GGA-PBE predicts that Hf3SiO8 (P-43m) has a bulk modulus K of 235 GPa.
MACE-MPA-0 (machine-learned potential) gives vanadium molybdenum silicide (VMoSi4) (F222) a bulk modulus K of 217 GPa.
GGA-PBEsol gives ReNi4 (I4/m) a bulk modulus K of 275 GPa.
GGA-PBEsol predicts that magnesium cadmium zinc oxide (Mg2CdZnO4) (C2/m) has a bulk modulus K of 158 GPa.
rigid-ion Morse (force field) gives SrCaSn2O6 (P4/mmm) a bulk modulus K of 157 GPa.
PET-OMAD-S (machine-learned potential) gives indium gallium antimonide (In2GaSb3) (P3m1) a bulk modulus K of 43 GPa.
PET-OMat-S (machine-learned potential) gives zinc-blende tantalum monocarbide a bulk modulus K of 220 GPa. In the lab, TaC (Fm-3m) shows a bulk modulus of 330 GPa (298 K, isothermal).
PBE+U predicts that perovskite RbMnF3 (Pm-3m) has a bulk modulus K of 64 GPa. Experimentally, RbMnF3 (Pm-3m) has a bulk modulus of 67 GPa (from the measured elastic constants of Rousseau et al. 1974).
MACE-MPA-0 (machine-learned potential) gives the W-Nb-Co compound WNbCo4 (F-43m) a bulk modulus K of 239 GPa.
PET-OMat-S (machine-learned potential) predicts that In2AlSbAs2 (Imm2) (on the lattice of In2GaSbAs2) has a bulk modulus K of 48 GPa.
GGA-PBEsol gives fluorite-type platinum dialuminide (Fm-3m) a bulk modulus K of 140 GPa.
GGA-PBEsol predicts that gallium aluminum phosphide (GaAlP2) (P3m1) has a bulk modulus K of 86 GPa.
PET-OMat-S (machine-learned potential) gives the Ag-Cu-Sn compound Ag2CuSn (P21/m) a bulk modulus K of 83 GPa.
BLYP gives K2BrI (P4/mmm) a bulk modulus K of 12 GPa.
SevenNet-l3i5 (machine-learned potential) predicts that simple cubic arsenic has a bulk modulus K of 83 GPa. Experimentally, As (R-3m) has a bulk modulus of 41.2 GPa (single crystal, single-crystal X-ray diffraction in helium at room temperature).
PET-MAD-S 1.6 (machine-learned potential) gives Pb7S2Se5 (C2/m) a bulk modulus K of 50 GPa.
GGA-PBEsol gives rock-salt hafnium mononitride (Fm-3m) a bulk modulus K of 292 GPa. Experiment gives it a bulk modulus of 306 GPa (rock salt, from single-crystal elastic constants).
SevenNet-l3i5 (machine-learned potential) predicts that silver indium gallium telluride (Ag2InGaTe4) (Aem2) has a bulk modulus K of 36 GPa.
LAK gives Ta (Im-3m) a bulk modulus K of 192 GPa. Measurements on it find a bulk modulus of 196.3 GPa (bcc, polycrystal, 298 K).
SevenNet-0 (machine-learned potential) predicts that LiNbO3-type magnesium metatitanate (R3c) has a bulk modulus K of 151 GPa. When MgTiO3 (R-3) is measured, the bulk modulus is 161 GPa (single crystal, high-pressure single-crystal X-ray diffraction).
revPBE predicts that GeSiO3 (Pm-3m) has a bulk modulus K of 197 GPa.
LDA predicts that rock-salt indium(III) nitride (Fm-3m) has a bulk modulus K of 195 GPa. Experiment gives it a bulk modulus of 170 GPa.
SevenNet-l3i5 (machine-learned potential) gives barium mercury selenide (BaHgSe2) (R-3m) a bulk modulus K of 19 GPa.
PET-OMat-S (machine-learned potential) predicts that CoPtPd (P3m1) has a bulk modulus K of 187 GPa.
GGA-PBE gives aluminum (Fm-3m) (started as R-3m) a bulk modulus K of 79 GPa. Measurements on it find a bulk modulus of 76 GPa (polycrystal, average value).
SevenNet-0 (machine-learned potential) gives tin silicide (SnSi7) (P-4m2) (on the lattice of GeSi7) a bulk modulus K of 103 GPa.
SevenNet-l3i5 (machine-learned potential) gives copper zinc oxide (CuZn2O3) (Imm2) a bulk modulus K of 124 GPa.
MACE-MPA-0 (machine-learned potential) predicts that In2GaAlO4 (P312) has a bulk modulus K of 129 GPa.
MACE-MPA-0 (machine-learned potential) gives GeHf2O6 (C2) a bulk modulus K of 21 GPa.
PET-OMat-S (machine-learned potential) predicts that Cu3Au-type ZrIr3 has a bulk modulus K of 261 GPa.
MACE-MPA-0 (machine-learned potential) predicts that scandium lead tantalum oxide (ScPb2TaO6) (Amm2) has a bulk modulus K of 104 GPa.
PET-OMat-S (machine-learned potential) gives W2SiN (P4/mmm) a bulk modulus K of 232 GPa.